Calculated properties

triclinic AgMoBrCl6 [#1] was studied in r²SCAN+rVV10, where its E_form equals -0.81 eV/atom.

tetragonal Tb2Ti2O5S2 [#139] was studied in r²SCAN shifted to the HSE06 gap, where its refractive index perpendicular to the c axis at 589 nm equals 2.49 and its index of refraction for c-polarized light (589 nm) equals 2.55.

cubic intermetallic ScIrZnGa [#216] was studied in r²SCAN, where its average Bader charge of Sc equals 1.52 e, its average Bader charge of Ir equals -1.62 e, its average Bader charge of Zn equals 0.08 e and its average Bader charge of Ga equals 0.02 e.

triclinic yttrium vanadium oxide Y2V2O7 [#2] was studied in HSE, where its calculated direct band gap equals 1.69 eV.

orthorhombic intermetallic DyNiAl4 [#63] was studied in r²SCAN, where its bulk modulus B0 equals 101 GPa.

Within r²SCAN, monoclinic Ba(IO3)2·H2O [#15] is found to have a volume per atom of 15.0 A^3/atom. Experimentally, it has a volume of 14.91 Å³/atom (diffraction).

Within r²SCAN + SOC, monoclinic C4H10CdN6OS2 [#13] is found to have a r2SCAN Eg w/ SOC of 4.05 eV.

rhombohedral barium lead chloride BaPb4Cl10 [#166] was studied in r²SCAN+rVV10 shifted to the HSE06 gap, where its refractive index perpendicular to the c axis at 589 nm equals 2.07 and its index of refraction for c-polarized light (589 nm) equals 2.08.

Sn-119 Moessbauer spectrometry of monoclinic tin niobium oxide SnNb2O6 [#15] was studied in r²SCAN, where its Sn isomer shift relative to CaSnO3 or SnO2 equals 3.41 mm/s, its Sn quadrupole splitting equals 1.66 mm/s, its Vzz(Sn) equals -19.8 ×10²¹ V/m² and its EFG asymmetry parameter η at the Sn site equals 0.23.

RbPr(CO3)2 [C2/c] was studied in HSE (remark: 4f levels left out), where its calculated direct band gap equals 5.98 eV.

Within r²SCAN+rVV10, monoclinic CH6N8O5 [#11] is found to have a volume per atom of 9.5 A^3/atom. Experiment gives it a volume of 9.95 Å³/atom (100 K, diffraction).

Within r²SCAN+rVV10, triclinic cesium neptunium tin bromide CsNpSn2Br8 [#2] is found to have a total magnetic moment per atom of 0.33 μB per atom.

tetragonal intermetallic Ca5Ag3 [#140] was studied in r²SCAN, where its average Bader charge of Ca equals 1.25 e and its average Bader charge of Ag equals -2.05 e.

Within r²SCAN shifted to the HSE06 gap, monoclinic calcium actinium technetium nitride CaAcTcN4 [#11] is found to have a refractive index nb at 589 nm of 2.60, a refractive index at 589 nm for light polarized at 15° to a of 2.73 and a refractive index at 35° from [001] at a wavelength of 589 nm of 2.82.

Within r²SCAN, Mg3Pd4Ga7 [C2/m] is found to have an E_form of -0.45 eV/atom.

orthorhombic magnesium iron chromium oxide Mg14FeCrO16 [#47] was studied in r²SCAN+U shifted to the HSE06 gap, where its refractive index along the a axis at 589 nm equals 1.76, its refractive index nb at 589 nm equals 1.76 and its index of refraction for c-polarized light (589 nm) equals 1.74.